First-principles data

manganese(II) sulfide (space group R-3m), neutral vacancy on the manganese sublattice, 28 atoms/cell by GGA-PBE (remark: doubtful: the moment doesn't fit the electron count, so bands are partly filled on this k-mesh) => calculated largest energy gap near the Fermi level 0.583 eV, calculated gap between the highest occupied and lowest unoccupied levels 0.000 eV
P2 S3 Y4 (space group P-43m) by GGA-PBE => average electron effective mass 0.19 m_e
Cu2 In1 O4 Sc1 (space group P-3m1) by DFT-LDA (remark: doubtful) => ε∞ (isotropic average) 5.738, static refractive index n(0) averaged over directions 2.395
Cu3Au-type LiAu₃ (111) surface, 9.2 Å thick film by MS2 (remark: doubtful) => DOS within ~0.2 eV of EF 0.286 states/eV per atom
aluminum by MACE-MPA-0 (machine-learned potential) => V/N 16.5 A^3/atom; vs experimental value: volume = 16.60 Å³/atom (diffraction)
AgCl (space group P63mc), (10-10) surface, 7.3 Å film by GGA-PBE => ionisation energy 6.14 eV; vs experimental value: AgCl (Fm-3m): ionisation energy = 6 eV (photoemission threshold)
MgZn5O6 (space group P31m) by rigid-ion Morse (force field) => B0 145 GPa
Ag3 Co10 Pd1 (space group Pm) by EAM (force field) => B0 161 GPa
C2 Nb1 Si1 (10-10) surface (space group P6₃mc), 11.0 Å thick film by SevenNet-l3i5 (machine-learned potential) => γ_surf 1.58 J m-2
LiBi (space group P4/mmm), (110) surface, 9.4 Å film by r2SCAN meta-GGA => work function 3.72 eV
C2 Mo1 Ti1 (11-20) surface (space group R-3m), 7.6 Å thick film by r2SCAN meta-GGA => calculated energy band gap 0.00 eV
Hf3 N4 Ti1 (space group Pm-3m), vanadium substituting for titanium, sublattice concentration 1/4 by MACE-MPA-0 (machine-learned potential) => energy of substitution 1.34 eV
hexagonal diamond (carbon) by r2SCAN meta-GGA => calculated largest energy gap near the Fermi level 3.596 eV, calculated gap between the highest occupied and lowest unoccupied levels 3.596 eV; vs experimental value: C (diamond, Fd-3m): band gap = 5.5 eV (300 K)
Mg4 Se3 Te1 (space group P-43m), arsenic substituting for selenium, sublattice concentration 1/12 by GGA-PBEsol => net spin magnetization integrated over the cell 0.999 μB, largest single-site spin moment (m_max) 0.256 μB
Cd1 Ga3 In1 Mg1 O8 (space group R3m) by PW91 (remark: doubtful) => reciprocal of the direction-averaged inverse hole effective mass 3.663 m_e
Be1 Se2 Zn1 (11-20) surface (space group P3m1), 7.7 Å thick film by RPBE => calculated smallest direct gap 2.818 eV
Nb3Mo3Al2 (space group Pmm2), Ge substituting for Al (site 1 of 2), 12.5% Ge by GGA-PBEsol (remark: doubtful) => DOS within ~0.4 eV of EF 0.767 states/eV per atom
N3 Nb1 Ti1 Zr1 (space group Imm2) by r2SCAN meta-GGA => enthalpy of formation -1.65 eV per atom
C2 Ge1 Si3 (space group I-4m2) by r2SCAN meta-GGA => DOS within ~0.4 eV of EF 0.182 states/eV per atom
Cd2HgSeTe2 (space group P3m1), (11-20) surface, 4.5 Å film by GGA-PBEsol => γ_surf 0.19 J m-2
Se3 Te1 Zn4 (space group P-43m) by DFT-LDA (remark: doubtful: it includes the strain energy of another functional's geometry) => enthalpy of formation -0.57 eV per atom
B1 La1 N1 Ni1 (space group P4/nmm), zinc substituting for nickel, sublattice concentration 1/8 by PET-OMat-S (machine-learned potential) => energy of substitution 0.86 eV
2H-molybdenum diselenide, tungsten substituting for molybdenum, sublattice concentration 1/8 by vdW-DF-C09 (remark: doubtful: it includes the strain energy of another functional's geometry) => energy of substitution 0.45 eV
MoSeTe (space group Pnma), sheet, 1 layer by rVV10 => enthalpy of formation -0.28 eV per atom
TiNiSi4 (space group R-3m), (11-20) surface, 7.3 Å film by GGA-PBEsol => work function 4.58 eV
rhombohedral tungsten disulfide, indium substituting for tungsten, sublattice concentration 1/16 by PBE+D3(BJ) => energy of substitution 5.16 eV
Al1 In1 O6 Sc2 (space group R3) by r2SCAN meta-GGA (remark: doubtful: it includes the strain energy of another functional's geometry) => mixing energy relative to ScInO₃ and ScAlO₃ in the R3c structure 26.53 meV/atom
Mg1 O2 Zn1 (110) surface (space group P4/mmm), 8.6 Å thick film by GGA-PBE => γ_surf 0.71 J m-2
rhodium(III) oxide (0001) surface (space group R-3c), 14.0 Å thick film by r2SCAN+D3(BJ) => ionisation energy 5.09 eV
Al1 Ga1 In2 O6 (space group P-6m2), zinc substituting for indium, sublattice concentration 1/6 by r2SCAN meta-GGA => calculated largest energy gap near the Fermi level 2.438 eV, calculated gap between the highest occupied and lowest unoccupied levels 0.000 eV
Cd2 Pb1 S3 (100) surface (space group Imm2), 6.3 Å thick film by HSE06@PBE => electron affinity (EA) 3.29 eV
Ni2TlS2 (space group I4/mmm), (101) surface, 7.1 Å film by r2SCAN meta-GGA => DOS within ~0.2 eV of EF 0.828 states/eV per atom